DFT results

crystal & space group & system & method & remark & result & experiment \\
\hline
R8 Ge & R-3 & +2% biaxial strain in the (0001) plane & GFN1-xTB (tight binding) & - & average volume per atom 23.0 A^3/atom & unstrained Ge (Fd-3m): volume 22.64 Å³/atom (298 K, diffraction) \\
Mg$_3$HgS$_3$Se & P3m1 & - & PW91 & - & average volume per atom 24.8 A^3/atom & - \\
TiZrHf$_2$N$_4$ & Cmmm & at a pressure of 2 GPa & SevenNet-l3i5 (machine-learned potential) & - & average volume per atom 11.3 A^3/atom & - \\
Al$_5$Co$_3$Ir$_2$ & P-6m2 & - & DFT (LDA) & - & magnetic moment 0.28 Bohr magnetons per atom & - \\
cadmium oxyorthosilicate (Cd$_3$SiO$_5$) & P4/nmm & +0.5% biaxial strain parallel to (001) & MACE-MPA-0+D3(BJ) (machine-learned potential) & - & average volume per atom 13.2 A^3/atom & - \\
Cd$_3$Se$_2$Te & P3m1 & - & DFT (PBE) & - & lattice parameter a 4.489 Å; c-axis lattice parameter 10.99 Å; D$_{calc}$ 5.389 g cm⁻³; average distance from each atom to its closest neighbor 2.713 Å; shortest bond length from Te to its first coordination sphere 2.816 Å; first-shell Te bond distance (max.) 2.865 Å & - \\
body-centered cubic elemental tantalum & - & strained +3.38% in shear between [110] and [001] & DFT (PBE) & - & average distance from each atom to its closest neighbor 2.829 Å; shortest bond length from Ta to its first coordination sphere 2.829 Å; first-shell Ta bond distance (max.) 2.920 Å & - \\
Sn$_2$InCuO$_6$ & Pmm2 & - & DFT (LDA) & - & average volume per atom 13.7 A^3/atom & - \\
TaGaPb$_2$N$_4$ & P4mm & - & HSE06@PBE & - & theoretical minimum vertical band gap 1.271 eV & - \\
SiSn & Fmmm & - & hybrid DFT (HSE06) & - & theoretical band gap E$_g$ 0.00 eV & - \\
Na3ScAs2 & #65 & - & PET-MAD-S 1.6 (machine-learned potential) & doubtful: it relaxed to a cell whose proportions differ from the given one's by over 8% & lowest zone-centre optic mode frequency (negative when imaginary) 29.07 cm-1 & - \\
cadmium difluoride (CdF$_2$) & - & sheet & DFT (LDA) & - & E$_{vac}$ − E$_{VBM}$ 8.84 eV & - \\
In2GaAlSb4 & Cm & - & DFT (PBEsol) & - & average distance from the Sb site to its 4 nearest neighbors 2.740 Å & - \\
Nb$_2$TaCP$_2$ & Cm & - & DFT (r2SCAN) & - & electronic DOS in a window of about ±0.2 eV centered on the Fermi energy 0.599 states/eV per atom & - \\
NbTiSr$_2$O$_6$ & P4/mmm & uniaxially strained by -1.6% along [001] & DFT (PBEsol) & - & average volume per atom 12.3 A^3/atom & - \\
Al$_2$NaKTe$_4$ & I422 & uniaxially strained by -1.5% along [001] & DFT (PBEsol) & - & lowest zone-centre optic mode frequency (negative when imaginary) 47.60 cm-1 & - \\
Mn2FeNi9 & Cmmm & - & DFT (PBEsol) & - & average volume per atom 10.7 A^3/atom & - \\
V$_6$TaN$_7$ & R-3 & - & DFT (r2SCAN) & doubtful: it includes the strain energy of another functional's geometry & heat of formation -1.16 eV per atom & - \\
hafnium indium carbide MAX phase & - & - & DFT (PBEsol) & - & average volume per atom 17.3 A^3/atom & - \\
tetragonal WO3 & P4/ncc & at 2 GPa & DFT (PBEsol) & - & theoretical band gap E$_g$ 1.07 eV & WO3 (phase not stated) at ambient pressure: band gap 2.8 eV (indirect, approximate) \\
brannerite-type ZnV2O6 & C2/m & -3.6% uniaxial strain along [010] & GLLB-SC & - & theoretical band gap E$_g$ 3.83 eV & unstrained ZnV2O6 (C2/m): band gap 2.09 eV (powder, diffuse reflectance) \\
TiCsBr$_3$ & P6$_3$/mmc & +1% biaxial strain parallel to (0001) & PET-OMat-S (machine-learned potential) & - & average volume per atom 33.9 A^3/atom & unstrained TiCsBr3 (P63/mmc): volume 32.27 Å³/atom (diffraction) \\
bismuth monoselenide (BiSe) & Fm-3m & at a pressure of 3 GPa & DFT (PBEsol) & - & average volume per atom 27.5 A^3/atom & BiSe (Fm-3m) at ambient pressure: volume 26.87 Å³/atom (diffraction) \\
rock-salt PbS & Fm-3m & - & hybrid DFT (HSE06) & - & theoretical band gap E$_g$ 0.63 eV & band gap 0.42 eV (NaCl type, 300 K, direct) \\
Zn3P2 & Pn-3m & at 12 GPa & DFT (PBE) & - & average volume per atom 16.4 A^3/atom & Zn3P2 (P42/nmc) at ambient pressure: volume 18.59 Å³/atom (diffraction) \\
RuRhCo2 & Cmmm & +1.6% biaxial strain in the (001) plane & DFT (PBEsol) & - & magnetic moment 0.51 Bohr magnetons per atom & - \\
BiScBa$_2$O$_6$ & P4/mmm & - & MACE-MPA-0 (machine-learned potential) & - & average volume per atom 15.5 A^3/atom & - \\
SnSi$_5$ & P2$_1$/m & - & DFT (r2SCAN) & - & shortest bond length from Si to its first coordination sphere 2.340 Å; first-shell Si bond distance (max.) 2.596 Å & - \\
nickel disilicide (NiSi$_2$) & I4/mmm & - & DFT (PBEsol) & - & D$_{calc}$ 5.102 g cm⁻³; average distance from each atom to its closest neighbor 2.318 Å; lattice parameter a 3.273 Å; c-axis lattice parameter 6.980 Å; min. NN distance for Ni 2.318 Å & NiSi2 (cubic, Fm-3m): density 4.803 g/cm³ \\
Mg3Zn2S5 & Immm & -3% uniaxial strain along [010], other dimensions held & DFT (PBEsol) & - & average distance from each atom to its closest neighbor 2.484 Å; shortest bond length from Mg to its first coordination sphere 2.484 Å; first-shell Mg bond distance (max.) 2.594 Å & - \\
Sn2HfTiO6 & Amm2 & - & DFT (r2SCAN) & - & average volume per atom 13.5 A^3/atom & - \\
Nb$_3$Ta$_2$HfC$_6$ & Cm & +1.5% biaxial strain parallel to (100) & DFT (r2SCAN) & - & electronic DOS in a window of about ±0.4 eV centered on the Fermi energy 0.306 states/eV per atom & - \\